crystal & space group & case & functional & remark & result & measured \\
\hline
LAO (LaAlO3) & #140 & - & GGA-PBE & doubtful & birefringence (extraordinary less ordinary index) 0.035 & - \\
In3Al4P3As4 & #160 & (0001)-plane biaxial strain: -1.6% & PET-OMAD-S+D3(BJ) (machine-learned potential) & - & volume 23 Å³ per atom & - \\
TiVO4 (titanium vanadium oxide) & #44 & - & r²SCAN & - & density of states within about 0.2 eV of the Fermi level 0.191 states/eV per atom; spin polarisation near the Fermi level 99.99 %; largest spin moment on one atom 0.830 μB & - \\
NiFe intermetallic & #166 & - & GGA-PBE & - & density of states within about 0.2 eV of the Fermi level 0.909 states/eV per atom; mean Fermi velocity 3.431 10⁵ m/s; spin polarisation near the Fermi level -62.32 %; largest spin moment on one atom 2.549 μB & NiFe (alloy, Fm-3m): ordered moment = 2.6 μB (for Fe, neutron diffuse scattering) \\
Ta2CrN3 (tantalum chromium nitride) & #174 & - & TPSS & - & magnetic moment 0.2 μB per atom & - \\
ordered GaP0.5As0.5 & #160 & at the lattice parameters of In2PAs & GGA-PBE & without LO-TO splitting & highest zone-center phonon 254 cm⁻¹ & - \\
HfWVC3 & P-3m1 & at 15 GPa & GGA-PBEsol & - & density of states within about 0.4 eV of the Fermi level 0.407 states/eV per atom & - \\
CuSbH4 & #65 & - & rev-vdW-DF2 & - & density of states at the Fermi level 0.200 states/eV per atom & - \\
SnCrO2F2 & #15 & - & PBE+U & - & volume 14 Å³ per atom & - \\
ordered Sc0.5Ga0.5N & #156 & - & GGA-PBEsol & - & hole mass (harmonic mean over directions) 0.696 m_e & - \\
RuNiAl2 intermetallic & #123 & - & PET-OMat-S (machine-learned potential) & - & shear modulus (Hill average) 97.16 GPa; Young's modulus (Hill average) 245.0 GPa; elastic constant C11 267.1 GPa; elastic constant C12 124.3 GPa; elastic constant C13 113.9 GPa; elastic constant C33 297.1 GPa & - \\
O3-NaRhO2 & R-3m & +0.75% biaxial strain in the (0001) plane & HSE & - & calculated smallest direct gap 3.474 eV & unstrained NaRhO2 (R-3m): band gap = 1.8 eV (298 K, UV-vis diffuse reflectance) \\
ordered SnS1.5Se0.5 & - & sheet, strained +2% along both in-plane axes & HSE06@PBE & doubtful & electron affinity 5.0 eV & - \\
MgB2F8 & #164 & - & PBE+D3(BJ) & - & static dielectric constant 4 & - \\
YInAl2O6 (yttrium indium aluminum oxide) & #155 & - & GGA-PBEsol & - & hole mass (harmonic mean over directions) 0.743 m_e & - \\
HfTiNi2Si4 & Pm & -2% uniaxial strain along [100] & MACE-MPA-0 (machine-learned potential) & - & volume 14 Å³ per atom & - \\